Calculated properties

When MoTc2Si in P4/mmm, #123 is calculated with DFT-r2SCAN, the room-temperature resistivity is 25.5 μΩ·cm.
We ran HSEsol on Hf2ZrGeO8 in I-42m and found that its formation enthalpy is -3.24 eV atom⁻¹.
As measured, SiO2 (P3221) has a volume of 12.55 Å³/atom (diffraction). When SiO2 in I-42d, #122 is calculated with DFT-r2SCAN, the volume is 14.9 Å³/atom.
We ran r2SCAN+DMFT at 600 K with no U on the anions, paramagnetic, from the conductivity under 0.5 eV on Hf2Ti5N9 in C2/m, #12 (double counting: following, bands: r2scan, kelvin: 600, wavelength: 5000) and found that its effective plasma frequency ω_p from the DMFT optical spectral weight below 0.5 eV is 2.35 eV.
When AlB2-type TaB2 in P6/mmm, #191 is calculated with DFT-r2SCAN, the square root of the Fermi-surface average of v_F² is 9.96 10⁵ m/s, the plasma energy along the a direction is 9.35 eV, the ω_p (E ∥ b) is 9.35 eV and the Drude plasma frequency for E ∥ c is 9.65 eV.
We ran HSE06, with a shift set by hand on SiS2 in P4_2/nmc, #137 (wavelength: 248, thickness: 2000, diameter: 50, bias: 3, gap: HSE06, bands: semilocal, shift: 0.6) (remark: with an input set by hand) and found that its calculated photodiode E_g is 3.32 eV.
When Ta4O in P2/c, #13 is calculated with DFT-PBEsol, the volume is 15.2 Å³/atom.
We ran DFT-r2SCAN on GaAl(BO3)2 in P2/c, #13 and found that its calculated density is 4.32 g/cm³ and its E_coh is 6.23 eV atom⁻¹.
We ran DFT-r2SCAN on Mg4Ag3AuSb4 in I-4c2, #120 and found that its volume is 22.4 Å³/atom.
When Cs4VSe4 in I4_1/acd, #142 is calculated with DFT-r2SCAN, the calculated density is 4.36 g/cm³, the energy above the convex hull of competing phases is 18 meV per atom and the E_coh is 3.24 eV atom⁻¹.
We ran DFT-r2SCAN on β-CaB4O7 and found that its calculated density is 3.35 g/cm³, its energy above the convex hull of competing phases is 6 meV per atom and its E_coh is 6.69 eV atom⁻¹.
We ran an index that was given by hand on LaRuSn3 in Pm-3n, #223 (gap: HSE06) (remark: with an index that was given by hand) and found that its two-pitch best-focus delta of the mask is 7.2 nm, its thickness giving an optical density (OD) of 3 at a wavelength of 193 nm is 45 nm, its contrast for dense lines and spaces on the mask is 94.0 %, its n_film(193 nm) is 1.80 and its Im(ñ) of the film at 193 nm is 2.34.
We ran DFT-r2SCAN on Cs2Co3CuAs4 in C222, #21 and found that its largest atomic magnetic moment is 1.49 Bohr magnetons, its saturation magnetization is 0.00 T, its magnitude of the spin polarization at the Fermi level is 0.00 % and its FM stabilisation energy against the most favourable competing order is -28 meV per magnetic atom.
We ran DFT-HSE06 on ZnAl2SnN4 in I-4, #82 and found that its lattice thermal conductivity along the a axis at 300 K from the Boltzmann transport equation with HSE06 is 55.77 W m⁻¹ K⁻¹, its BTE-calculated LTC along the b axis at 300 K using HSE06 is 55.77 W m⁻¹ K⁻¹, its lattice part of the thermal conductivity parallel to c at 300 K (Boltzmann transport theory, HSE06 hybrid DFT) is 54.82 W m⁻¹ K⁻¹, its phonon mean free path at which the normalized cumulative κ_L reaches 0.5 (BTE with HSE06, T = 300 K) is 441.9 nm, its average isotopically pure lattice thermal conductivity at 300 K (BTE, HSE06) is 59.41 W m⁻¹ K⁻¹ and its 4ph share of the total scattering rate of heat-carrying phonons at 300 K (HSE06 phonon BTE) is 2.7 %.
We ran DFT-r2SCAN on Hf2CN in P6_3/mmc, #194 and found that its calculated density is 13.20 g/cm³, its energy above the convex hull of competing phases is 45 meV per atom, its E_coh is 7.86 eV atom⁻¹ and its density of states at the Fermi level is 0.14 per eV per atom.
When CsRbCdSnTe4(1 0 0) surface in I222, #23 is calculated with r2SCAN+rVV10, the E_surf is 0.28 J m⁻².
We ran DFT-r2SCAN on Y8ZnHf7N16 in R-3m, #166 and found that its bulk elastic modulus is 215 GPa.
When SrHg3Ti4O12 in P63/mcm is calculated with r2SCAN with the gap of HSE06, with independent particles, the Im(ñ) of the film at 532 nm is 0.00 and the n_film(532 nm) is 2.51.
We ran HSEsol on GaAlSb2 in P-4m2, #115 and found that its total (electronic + ionic) dielectric constant is 12.9.
When the (10-10) surface of WBe2 in P63/mmc is calculated with DFT-r2SCAN, the E_surf is 3.49 J m⁻².
We ran r2SCAN+U on ZrW3O8 in P3m1, #156 and found that its modulus of rigidity is 111 GPa and its Young's modulus E is 284 GPa.
When Cu2GeTe2Se in Imm2, #44 is calculated with r2SCAN+rVV10, harmonic, the r2SCAN frequency of the softest cell-doubling mode (imaginary shown as negative) is 40 cm^-1, the maximum Γ-point phonon frequency ω_max (r²SCAN, no non-analytic term correction) is 225 cm^-1, the lowest optical phonon frequency ω_opt(Γ) in r2SCAN (< 0 if imaginary) is 51 cm^-1, the average phonon frequency ⟨ω⟩ calculated with r2SCAN is 135 cm^-1, the zero-point vibrational energy (ZPVE) from the r2SCAN meta-GGA is 25.2 meV per atom and the ω_upper/ω_lower of the lowest phonon gap (r2SCAN, 1 if none) is 1.04.
When Be2SiS4 in I-42m, #121 is calculated with DFT-r2SCAN, the volume is 17.1 Å³/atom.
When Y4Ta20Bi4Sb7O4 in P2/m, #10 is calculated with r2SCAN+rVV10, the magnetic moment is 0.00 μB/atom.